Calculated properties

| compound | space group | case | expt. | theory | result |
|---|---|---|---|---|---|
| cubic Sn₃FeCa | No. 223 | - | - | DFT (r2SCAN) | shear modulus 26 GPa; elastic modulus (E) 68 GPa |
| ZnGa2S4 | P-42m | - | ZnGa2S4 (defect chalcopyrite, I-4): density = 3.8 g/cm³ (structure uncertain) | DFT-PBEsol | density 3.90 g/cm³; decomposition energy (negative if stable) 7 meV/atom |
| MgAl3GeN5 | Pmn21 | no spin | - | DFT (r2SCAN) | density 3.76 g/cm³; cohesion energy 5.25 eV atom⁻¹ |
| monoclinic InGdO₂ | No. 12 | - | - | DFT (r2SCAN) | calculated band-gap energy 0.00 eV |
| (01-13)-oriented trigonal Al₄Cr₄V₃Nb surface | No. 164 | - | - | DFT (r2SCAN) | surface formation energy 2.21 J m-2 |
| hexagonal InZn₂AgSe₄ | No. 186 | - | - | r2SCAN+rVV10 | density 6.18 g/cm³; cohesion energy 3.13 eV atom⁻¹ |
| ScIn3N4 | P63mc | - | - | DFT (r2SCAN) | shear modulus 52 GPa; elastic modulus (E) 139 GPa |
| monoclinic ZrNiSe₅ | No. 11 | - | - | r2SCAN+rVV10 | density 5.76 g/cm³; decomposition energy (negative if stable) 45 meV/atom; cohesion energy 4.30 eV atom⁻¹ |
| rhombohedral Ta₄MnPb₃LiS₉ | No. 160 | - | - | r2SCAN+rVV10 | max. atomic moment 3.84 μB; μ_0M_s 0.00 T; Fermi-level spin polarization magnitude 0.00 %; E(lowest non-FM order) − E(FM) -295.4 meV per magnetic atom |
| rhombohedral NbCuO₃ | No. 161 | - | NbCuO3 (C2/m): volume = 13.54 Å³/atom (diffraction) | r2SCAN+U+rVV10 | V/N 11.1 Å³ per atom |
| Ta10Si3Bi6 | C2 | no spin | - | r2SCAN+rVV10 | enthalpy of formation -0.24 eV atom⁻¹ |
| triclinic ZrAl₂O₅ | No. 2 | - | - | hybrid DFT (HSE06) | calculated band-gap energy 5.74 eV |
| MnFe6In4SnO18 | P312 | (11-20) surface | - | r2SCAN+U | surface formation energy 1.20 J m-2 |
| orthorhombic VTe₃ | No. 63 | - | - | r2SCAN+rVV10 | enthalpy of formation -0.25 eV atom⁻¹ |
| triclinic CrScBa₂N₄ | No. 2 | - | - | DFT (r2SCAN) | density 5.30 g/cm³; decomposition energy (negative if stable) 78 meV/atom; cohesion energy 5.09 eV atom⁻¹; density of states at the Fermi level 0.13 per eV per atom |
| Sr5GeP2 | I-4 | - | - | DFT (r2SCAN) | V/N 33.0 Å³ per atom |
| NaRa4B3N6 | Im-3m | - | - | DFT (r2SCAN) | density 6.49 g/cm³; decomposition energy (negative if stable) -27 meV/atom; cohesion energy 4.93 eV atom⁻¹ |
| S | Pnnm | - | S (monoclinic β, P21/c): formation enthalpy = 0.3 kJ/mol (relative to rhombic sulfur) | HSE06+D3 | enthalpy of formation 0.01 eV atom⁻¹ |
| orthorhombic Ni₃Mn₂Si₃ | No. 63 | - | - | DFT (r2SCAN) | enthalpy of formation -0.43 eV atom⁻¹ |
| FeSc2TaS6 | P-31m | - | - | r2SCAN+rVV10 | V/N 19.3 Å³ per atom |
| orthorhombic Mn₂Ca₂N₃H | No. 63 | - | - | hybrid DFT (HSE06) | calculated smallest direct band-gap energy E_g,dir 1.63 eV |
| B2 NiMn | - | - | NiMn (L1_0, P4/mmm): band gap = 0 eV (a metal, no gap) | DFT (r2SCAN) | calculated band-gap energy 0.00 eV |
| monoclinic Mo₄C | No. 4 | - | - | DFT (r2SCAN) | V/N 13.8 Å³ per atom |
| Co8Sn | R-3 | - | - | DFT (r2SCAN) | enthalpy of formation 0.10 eV atom⁻¹ |
| rhombohedral TaRu₃TiSr₆O₁₈ | No. 146 | - | - | DFT (r2SCAN) | V/N 12.7 Å³ per atom |
| orthorhombic CrBiGeO₅ | No. 58 | - | - | r2SCAN+U+rVV10 | enthalpy of formation -1.81 eV atom⁻¹ |
| tetragonal AlNbZr | No. 109 | - | - | DFT (r2SCAN) | enthalpy of formation -0.36 eV atom⁻¹ |
| Cu2AsF | Cmcm | - | - | r2SCAN+rVV10 | V/N 13.5 Å³ per atom |
| monoclinic Al₃OF₇ | No. 5 | - | - | DFT (r2SCAN) | bulk modulus 122 GPa |
| TiO(SO3) | P21/c | - | - | r2SCAN+U+rVV10 | V/N 12.3 Å³ per atom |
| La2MnRuP2O2 | P-4m2 | - | - | DFT (r2SCAN) | V/N 17.4 Å³ per atom |
| monoclinic IrPt₂CoTe₆ | No. 10 | spin-restricted | - | r2SCAN+rVV10 | calculated band-gap energy 0.00 eV |